{"formula": "Pd4PtTe", "sg": "C2/m", "xc": "GGA-PBEsol", "density of states within about 0.2 eV of the Fermi level [states/eV per atom]": 0.840}
{"formula": "CoSiV", "sg": "Pnma", "case": "shear strain of +1.8% between the [100] and [010] directions", "xc": "r²SCAN", "mean distance to the nearest neighbour [Å]": 2.304, "shortest distance from V to its first shell of neighbours [Å]": 2.474, "longest distance from V to its first shell of neighbours [Å]": 3.124}
{"formula": "bismuth sulfide", "sg": "P21/c", "xc": "HSE06+D3(BJ)", "remark": "doubtful: it includes the strain energy of another functional's geometry", "formation energy [eV/atom]": -0.39, "observed": "Bi2S3 (bismuthinite, Pnma): formation enthalpy = -0.297 eV/atom"}
{"formula": "CO2", "sg": "Pbcn", "case": "at 4 GPa", "xc": "LDA", "remark": "without LO-TO splitting", "highest zone-center phonon frequency [cm-1]": 2413, "observed": "CO2 (alpha-CO2 (cubic), Pa-3): highest zone-centre phonon = 2344 cm⁻¹ (film, 65 K, infrared transmission spectroscopy)"}
{"formula": "tungsten diarsenide", "sg": "C2/m", "xc": "PET-MAD-S 1.6 (machine-learned potential)", "formation energy [eV/atom]": -0.08}
{"formula": "InLa2Te", "sg": "R-3m", "case": "ordered C2/m structure", "xc": "GGA-PBEsol", "lattice constant c [Å]": 21.67, "density [g/cm³]": 6.496, "mean distance to the nearest neighbour [Å]": 3.211}
{"formula": "Mo3ReSe4Te4", "sg": "Pm", "case": "-0.5% axial strain in the [010] direction", "xc": "rev-vdW-DF2", "density of states within about 0.4 eV of the Fermi level [states/eV per atom]": 0.259, "energy relative to the unstrained cell [meV/atom]": 0.197, "uniaxial stress, positive in tension [GPa]": -0.652}
{"formula": "AsNaSn", "sg": "P63mc", "xc": "PET-MAD-S 1.6 (machine-learned potential)", "lowest optical phonon at the zone centre (negative if imaginary) [cm⁻¹]": 41.67}
{"formula": "Fe2P4RhRu", "sg": "Pm", "xc": "LDA", "remark": "doubtful: it includes the strain energy of another functional's geometry", "formation energy [eV/atom]": -0.72}
{"formula": "Al4As8B3Ga", "sg": "Cm", "xc": "SevenNet-0 (machine-learned potential)", "shear modulus (Hill average) [GPa]": 31.32, "Young's modulus (Hill average) [GPa]": 82.62, "Poisson's ratio (Hill average)": 0.319, "Vickers hardness (empirical estimate) [GPa]": 4.730, "longitudinal speed of sound in a polycrystal [km/s]": 5.258, "transverse speed of sound in a polycrystal [km/s]": 2.712}
{"formula": "Cu2Si2U", "sg": "P4/nmm", "xc": "GGA-PBEsol", "net magnetic moment [μB/atom]": 0.43, "observed": "Cu2Si2U (I4/mmm): net moment = 0.35 μB/atom (at 2 K, by magnetisation measurements, on a single crystal)"}
{"formula": "C12H12Br4CuN2", "sg": "P-1", "case": "+0.8% biaxial strain in the (100) plane", "xc": "rVV10", "remark": "doubtful: a missing or small moment may come from starting with too little spin, or none", "density of states within about 0.4 eV of the Fermi level [states/eV per atom]": 0.086}
{"formula": "matlockite-type BaBrF", "xc": "GGA-PBEsol", "static dielectric constant": 9.1}
{"formula": "Cu2ZnGeSe4", "sg": "Pmn21", "case": "on the lattice of Cu2ZnSiSe4", "xc": "HSE06", "calculated band gap [eV]": 1.08, "observed": "unstrained Cu2ZnGeSe4 (phase not stated): band gap = 1.63 eV (direct)"}
{"formula": "PdCdIn4", "sg": "P4/mmm", "xc": "r²SCAN", "bulk modulus [GPa]": 57}
{"formula": "AsAuPb", "sg": "P213", "xc": "HSE06", "formation energy [eV/atom]": 0.02}